* TaMo8 in I4/mmm: r2SCAN meta-GGA (remark: without LO-TO splitting) highest Γ-point phonon frequency 279 cm-1
* CuZnIn in F-43m: HSE06 hybrid DFT (remark: without LO-TO splitting) highest Γ-point phonon frequency 175 cm-1
* Ni1 Pd4 in I4/mmm, +2% strain along [110], no Poisson relaxation: MACE-MPA-0 (machine-learned potential) (remark: without LO-TO splitting) highest Γ-point phonon frequency 211 cm-1
* As1 Au1 O2 in P2<sub>1</sub>/m, -0.8% equibiaxial strain in (001): r2SCAN meta-GGA (remark: doubtful: this method may have relaxed the cell to another structure than the given one; without LO-TO splitting) highest Γ-point phonon frequency 747 cm-1
* Ag1 Br3 I2 Tl4 in C2/m, keeping the Tl<sub>4</sub>InBr<sub>3</sub>I<sub>2</sub> lattice: r2SCAN meta-GGA (remark: without LO-TO splitting) highest Γ-point phonon frequency 106 cm-1
* Ga2 S1 Se1 Te2 Zn1 in P1, -2% equibiaxial strain in (100): DFT (PBEsol) (remark: without LO-TO splitting) highest Γ-point phonon frequency 325 cm-1
* ScHfMo4 in F-43m: HSE06 hybrid DFT (remark: without LO-TO splitting) highest Γ-point phonon frequency 318 cm-1
* Al1 As1 Bi1 P1 in Cc: HSE06 hybrid DFT (remark: without LO-TO splitting) highest Γ-point phonon frequency 419 cm-1
* strontium zinc oxide in R-3m: DFT (PBEsol) (remark: without LO-TO splitting) highest Γ-point phonon frequency 759 cm-1
* Al2 Ba2 Ge1 Si1 Zn4 in Amm2, -0.75% strain applied along the [001] axis: PET-MAD-S 1.6 (machine-learned potential) (remark: without LO-TO splitting) highest Γ-point phonon frequency 336 cm-1
* As2 Ga5 N2 Sb1 in R3m: r2SCAN meta-GGA (remark: without LO-TO splitting) highest Γ-point phonon frequency 616 cm-1
* Al1 In1 Li2 S3 Se1 in P1: HSE06 hybrid DFT (remark: without LO-TO splitting) highest Γ-point phonon frequency 432 cm-1
* La1 O10 Pd4 Y3 in Pm: DFT (PBEsol) (remark: without LO-TO splitting) highest Γ-point phonon frequency 605 cm-1
* V3Nb5 in P4/mmm: DFT (PBEsol) (remark: without LO-TO splitting) highest Γ-point phonon frequency 243 cm-1
* Ga4 O7 Sr1 in C2/c, +1.6% strain along [001], no Poisson relaxation: HSE06 hybrid DFT (remark: without LO-TO splitting) highest Γ-point phonon frequency 826 cm-1
* titanium diselenide in R-3m: r2SCAN+rVV10 (remark: without LO-TO splitting) highest Γ-point phonon frequency 304 cm-1
* Ga1 Ti1 Zn2 in P4/mmm: HSE06 hybrid DFT (remark: without LO-TO splitting) highest Γ-point phonon frequency 278 cm-1
* calcium oxide in P6<sub>3</sub>mc: DFT (PBEsol) (remark: without LO-TO splitting) highest Γ-point phonon frequency 518 cm-1 [expt.: CaO (Fm-3m): highest zone-centre phonon = 311 cm⁻¹]
* Cd4 Hg2 S4 Se1 Te1 in P1, +1.5% equibiaxial strain in (001): DFT (PBEsol) (remark: without LO-TO splitting) highest Γ-point phonon frequency 276 cm-1
* Bi3 Ga1 Hf2 in P-4m2, -4.5% equibiaxial strain in (001): r2SCAN meta-GGA (remark: doubtful; without LO-TO splitting) highest Γ-point phonon frequency 212 cm-1
* F6 Mo1 Sr1 in P312, +1.6% equibiaxial strain in (11-20): PET-OMat-S (machine-learned potential) (remark: without LO-TO splitting) highest Γ-point phonon frequency 575 cm-1
* Rh3 Ru1 in Cmmm: PET-MAD-S 1.6 (machine-learned potential) (remark: without LO-TO splitting) highest Γ-point phonon frequency 233 cm-1
* Rb2SrSnS4 in I-42m, on the lattice of K2SrSnS4: DFT (PBEsol) (remark: without LO-TO splitting) highest Γ-point phonon frequency 326 cm-1
* Sc2PdAg in Fm-3m: PET-OMAD-S (machine-learned potential) (remark: without LO-TO splitting) highest Γ-point phonon frequency 234 cm-1